DFT (PBEsol) gives crednerite CuMnO2 (-0.75% uniaxial strain along [010]) a net magnetic moment of 1.00 μB per atom.
PBE+D3(BJ) gives Mg2ZrGeO6 (Pmm2) a theoretical band gap of 2.50 eV.
Measurements on Cu (Fm-3m) find a C44 of 74.64 GPa (fcc, 300 K, electromagnetic acoustic resonance), a Poisson's ratio of 0.33 (polycrystal, cast), a longitudinal speed of sound of 5.01 km/s (298 K), a transverse speed of sound of 2325 m/s (293 K) and a Debye temperature of 343 K (calorimetric, low temperature). DFT (PBEsol) predicts that fcc copper has an elastic constant C44 of 92.31 GPa, a Poisson's ratio (Hill average) of 0.341, a longitudinal speed of sound in a polycrystal of 5.126 km/s, a transverse speed of sound in a polycrystal of 2.516 km/s and an elastic Debye temperature of 374.5 K.
DFT (PBE) predicts that InGaPAs (R3m) has a formation energy of -0.29 eV per atom.
PET-OMat-S+D3(BJ) (machine-learned potential) predicts that AlB3N4 (Imm2) (at 1 GPa) has a volume of 10.2 Å³ per atom.
In the lab, TiN (Fm-3m) shows a volume of 9.49 Å³/atom (diffraction). AM05 gives rocksalt titanium mononitride (Fm-3m) a volume of 9.4 Å³ per atom.
Experimentally, SrSe (Fm-3m) has a smallest direct gap of 4.47 eV (NaCl structure, 2 K, at X). rev-vdW-DF2 predicts that rock-salt SrSe (Fm-3m) has a theoretical smallest direct gap of 2.674 eV.
DFT-LDA predicts that SbBAs2 (P-3m1) (remark: without LO-TO splitting) has a highest zone-center phonon frequency of 805 cm⁻¹.
PET-OMat-S (machine-learned potential) gives ordered Hf0.5Zr0.5O2 (P-4m2) (at 3 GPa) a lowest optical phonon at the zone centre (negative if imaginary) of 89.41 cm⁻¹.
DFT-LDA gives Ni7Al2Ge2 (P-6m2) (-2.25% biaxial strain in the (0001) plane) a theoretical band gap of 0.00 eV.
DFT (PBE) predicts that AlNbCSi (R3m) (on the lattice of VNbCSi) has a mean distance to the nearest neighbour of 2.239 Å and a mean distance from the Al site to its 3 nearest neighbours of 2.028 Å.
PBE+U gives Mn11NiO16 (P2) a net magnetic moment of 0.11 μB per atom.
WC gives an atomically thin sheet of Sb2SeTe2 (+1% biaxial strain in its plane) (remark: doubtful) an electron affinity of 4.26 eV.
r2SCAN+SOC predicts that PtGeSeTe (P4/mmm) has a mean Fermi velocity of 9.750 10⁵ m/s.
DFT (PBEsol) gives InGa3O6 (R3) a lattice constant a of 5.136 Å, a lattice constant c of 13.70 Å, a density of 6.686 g/cm³, a mean distance to the nearest neighbour of 1.956 Å, a shortest distance from Ga to its first shell of neighbours of 1.929 Å and a longest distance from Ga to its first shell of neighbours of 2.106 Å.
DFT-LDA predicts that Li6MgCl8 (Fm-3m) (-2.25% biaxial strain in the (110) plane, other dimensions held) (remark: doubtful) has an energy relative to the unstrained cell of 6.006 meV/atom.
MACE-MPA-0 (machine-learned potential) gives WFeCo3Cu3 (P-4m2) a shear modulus (Hill average) of 82.45 GPa, a Young's modulus (Hill average) of 214.7 GPa, an elastic constant C11 of 249.6 GPa, an elastic constant C12 of 153.2 GPa, an elastic constant C13 of 145.9 GPa and an elastic constant C33 of 238.8 GPa.
DFT (PBE) gives Ni4Sn3Sb9 (Cm) a largest spin moment on one atom of 0.000 μB.
DFT (PBEsol) predicts that beta-cupric pyrophosphate (C2/m) (+1% biaxial strain in the (100) plane) (remark: not the ground state) has a longest distance from Cu to its first shell of neighbours of 1.983 Å and a strain normal to the (100) plane of -0.675 %.
DFT (PBE) predicts that LuScTa2Se8 (Cm) has a mean electron effective mass of 0.51 electron masses.
Measurements on In2O3 (R-3c) find a formation enthalpy of -925.92 kJ/mol, or -1.9193 eV/atom (α, 298 K). PBEsol+D3 predicts that corundum-type indium sesquioxide (remark: doubtful: it includes the strain energy of another functional's geometry) has a formation energy of -1.69 eV per atom.
DFT (r2SCAN) gives Ta3VO10 (Amm2) a formation energy of -2.85 eV per atom.
GW (G₀W₀@PBE) gives SnGeSi2O8 (Pm) a theoretical smallest direct gap of 4.488 eV.
DFT (PBE) predicts that InGaAl2O6 (R3) (-0.8% biaxial strain in the (0001) plane) has a mean electron effective mass of 0.29 electron masses.